Calculations on tetragonal Al<sub>3</sub>CuFe<sub>2</sub> in #123 (ε_[110] = +1.5%, uniaxial) with DFT-LDA yield a magnetic moment per atom of 0.05 μB per atom.
With HSE06 hybrid DFT, we obtain for orthorhombic CGe<sub>3</sub>PbSi<sub>3</sub> in #25 (+3.6% (100) biaxial strain, out-of-plane dimension fixed) a lowest q = 0 optical phonon frequency ν<sub>opt</sub> (minus sign if imaginary) of 79.39 cm-1.
Calculations on tetragonal MoWZr in #107 with r2SCAN+rVV10 yield a V/N of 17.5 Å³/atom.
With PET-OMAD-S (machine-learned potential), we obtain for tetragonal Au<sub>2</sub>LaNbTa in #119 (remark: without LO-TO splitting) a highest optical phonon frequency at Γ of 183 cm-1.
With r2SCAN meta-GGA, we obtain for tetragonal Mg<sub>3</sub>Ni<sub>2</sub>Rh in #123 a lattice parameter a of 3.064 Å, a c-axis lattice parameter of 8.986 Å, a ρ<sub>calc</sub> of 5.770 g/cm3 and an avg. NN distance r<sub>NN</sub> of 2.627 Å.
Calculations on monoclinic Ga<sub>2</sub>In<sub>2</sub>S<sub>2</sub>SeTe in #8 with r2SCAN+D3(BJ) yield a V/N of 27.4 Å³/atom.
With GGA-PBEsol, we obtain for tetragonal CdLa<sub>3</sub>Y<sub>2</sub> in #123 a lowest q = 0 optical phonon frequency ν<sub>opt</sub> (minus sign if imaginary) of 45.53 cm-1.
Calculations on BaCuAs in P-6m2 with PET-OMat-S (machine-learned potential) yield an elastic stiffness coefficient c<sub>44</sub> of 24.33 GPa, a polycrystalline Poisson's ratio ν (Hill average) of 0.250, a longitudinal sound velocity v<sub>l</sub> (polycrystalline) of 3.915 km s⁻¹, a speed of sound (shear waves, polycrystal) of 2.260 km s⁻¹ and a Θ<sub>D</sub> (elastic) of 253.4 K.
Calculations on K2MgBr2I2 in I4/mmm with HSE06 hybrid DFT yield a V/N of 36.2 Å³/atom.
Calculations on tetragonal AgLaSi in #119 with r2SCAN meta-GGA (remark: doubtful) yield an out-of-plane (c-axis) ρλ product of 51.01 10⁻¹⁶ Ω m².
Calculations on trigonal CsO<sub>6</sub>SbTe in #149 with AM05 yield an effective mass of electrons of 0.51 m₀.
Calculations on monoclinic AlCu in #8 with HSE06 hybrid DFT yield a theoretical E<sub>gap</sub> of 0.00 eV. As measured, AlCu (C2/m) has a band gap of 0 eV (metallic, no gap).
Calculations on cubic Nb<sub>2</sub>TaTi in #216 with PET-OMAD-S (machine-learned potential) yield a formation energy of 0.03 eV/atom.
Calculations on trigonal CaMg<sub>5</sub>P<sub>4</sub> in #164 with GGA-PBEsol yield a bulk elastic modulus of 62 GPa.
Calculations on cubic Cs<sub>2</sub>SiF<sub>6</sub> (caesium hexafluorosilicate) in #225 with GGA-PBEsol (remark: without LO-TO splitting) yield a highest optical phonon frequency at Γ of 710 cm-1. Measurements on it find a highest zone-centre phonon of 723 cm⁻¹ (powder, infrared absorption in Nujol mull).
Calculations on tetragonal Fe<sub>4</sub>Ga<sub>3</sub>Ge in #123 with GGA-PBEsol yield a formation energy of -0.13 eV/atom.
Calculations on ZnZr2Sn in I4/mmm with GGA-PBEsol yield a room-temperature resistivity of 23.5 μΩ·cm.
Calculations on YInAl2N4 in I-4 (+4.5% biaxial strain in the (001) plane) with r2SCAN meta-GGA (remark: without LO-TO splitting) yield a highest optical phonon frequency at Γ of 684 cm-1.
With HSE06 hybrid DFT, we obtain for orthorhombic Al<sub>2</sub>GeSnSr<sub>3</sub> in #44 (remark: without LO-TO splitting) a highest optical phonon frequency at Γ of 396 cm-1.
With DD-r2SCANH, we obtain for rhombohedral Ba<sub>3</sub>Bi<sub>2</sub>Se<sub>6</sub> in #166 a theoretical E<sub>gap</sub> of 1.19 eV.
Calculations on Hf3ZrSn2 in P-4m2 with r2SCAN meta-GGA yield a ρ<sub>calc</sub> of 10.64 g/cm3, an avg. NN distance r<sub>NN</sub> of 2.922 Å, a lattice parameter a of 4.145 Å, a c-axis lattice parameter of 7.852 Å and an average first-shell bond length around the Hf site of 3.154 Å.
Calculations on triclinic PtS<sub>4</sub>Se<sub>2</sub>Te<sub>2</sub>Zr<sub>3</sub> in #1 with r2SCAN+D3(BJ) yield a lowest q = 0 optical phonon frequency ν<sub>opt</sub> (minus sign if imaginary) of 45.50 cm-1.
With GW (G0W0@r2SCAN), we obtain for Na2SiSeO6 in R3 (+2.25% biaxial strain in the (11-20) plane) a theoretical E<sub>gap</sub> of 5.74 eV.
With SOGGA, we obtain for tetragonal AuSi<sub>3</sub>Sr in #107 a density of electronic states g(E) within roughly 0.2 eV on either side of the Fermi level of 0.251 states/eV per atom.